Calculated properties

Hf3S5Te (space group P3m1) ((0001) biaxial strain, ε = +2.4%) was studied in r2SCAN+rVV10, where its calculated bandgap equals 0.00 eV.
Within r2SCAN+rVV10, C8H20AsLiO4 (space group C2/c) (P = 6 GPa) is found to have a highest spin magnetic moment among all atomic sites of 0.760 Bohr magnetons.
Within MS0, intermetallic Be2Hf (space group P6/mmm) (+1.5% strain applied along the [11-20] axis) is found to have a volume per atom of 13.0 Å³ per atom.
intermetallic Ti2Co3Ni2Al3 (space group P4mm) (P = 8 GPa) was studied in DFT (PBEsol), where its unit-cell parameter a equals 2.795 Å, its mass density equals 6.793 g/cc, its average nearest-neighbor distance equals 2.450 Å, its shortest Ni nearest-neighbour distance equals 2.435 Å and its volume strain ε_V equals -3.919 %.
Experiment gives Cu2FeSnS4 (I-42m) a formation enthalpy of -417.3 kJ/mol (298.15 K, calorimetry of reaction from binary sulfides). Cu2FeSnS4 (space group Fmm2) was studied in PET-OMat-S (machine-learned potential), where its formation energy from the elements equals -0.34 eV atom⁻¹.
Within MACE-MPA-0 (machine-learned potential), 87R-SiC (space group R3m) (+1.5% uniaxial strain along [1-100]) is found to have an E(ε) − E(0) of 3.013 meV per atom and a uniaxial tensile stress (negative in compression) of 6.131 GPa.
Co6Mg3Al2Si (cobalt magnesium aluminum silicide) (space group Immm) (P = 3 GPa) was studied in DFT (r2SCAN), where its unit-cell parameter a equals 4.031 Å, its unit-cell edge length b equals 5.704 Å, its c-axis length equals 12.09 Å, its mass density equals 6.078 g/cc, its average nearest-neighbor distance equals 2.434 Å and its shortest Mg nearest-neighbour distance equals 2.447 Å.
Within BEEF-vdW, intermetallic FePtAl (space group P63/mmc) is found to have a near-Fermi-level density of states (DOS, window half-width ≈ 0.2 eV) of 0.954 states/eV per atom, a spin polarization ratio near the Fermi energy of -63.27 % and a highest spin magnetic moment among all atomic sites of 2.744 Bohr magnetons.
Within optB88-vdW, Te3As4 (space group R-3m) ((0001) biaxial strain, ε = +2.4%) (remark: doubtful: the average over energy may be far from the value at the Fermi level itself, and can even change the other way) is found to have a near-Fermi-level density of states (DOS, window half-width ≈ 0.2 eV) of 0.090 states/eV per atom.
intermetallic NiAu2 (space group C2/m) (P = 16 GPa) was studied in EAM (force field), where its volume per atom equals 13.8 Å³ per atom.
PbZnTe2 (space group P4/mmm) was studied in hybrid DFT (HSE06), where its calculated bandgap equals 0.00 eV.
Within PET-OMat-S (machine-learned potential), MgIrNiGa (space group F-43m) is found to have a G_VRH of 37.75 GPa, a Hill-averaged Young's modulus of 104.5 GPa, a c11 of 162.0 GPa, a c12 of 145.2 GPa, a c44 of 89.61 GPa and a Poisson's ratio (Voigt–Reuss–Hill average) of 0.385.
Within TASK, Ba2PtCuSb2 (barium platinum copper antimonide) (space group P-6m2) ((0001) biaxial strain, ε = -1.5%) is found to have a calculated bandgap of 0.00 eV.
Within SCAN+rVV10, PdSnSe4 (space group C2/m) (started as P-1) is found to have a formation energy from the elements of -0.35 eV atom⁻¹.
pyrochlore Lu2V2O7 (space group Fd-3m) (no spin) was studied in vdW-DF, where its near-Fermi-level density of states (DOS, window half-width ≈ 0.4 eV) equals 0.881 states/eV per atom.
In experiments on Yb2O2Se (P-3m1) at ambient pressure, the volume is 16.41 Å³/atom (diffraction). Yb2O2Se (space group P-3m1) (P = 3 GPa) was studied in r2SCAN-L, where its volume per atom equals 15.9 Å³ per atom.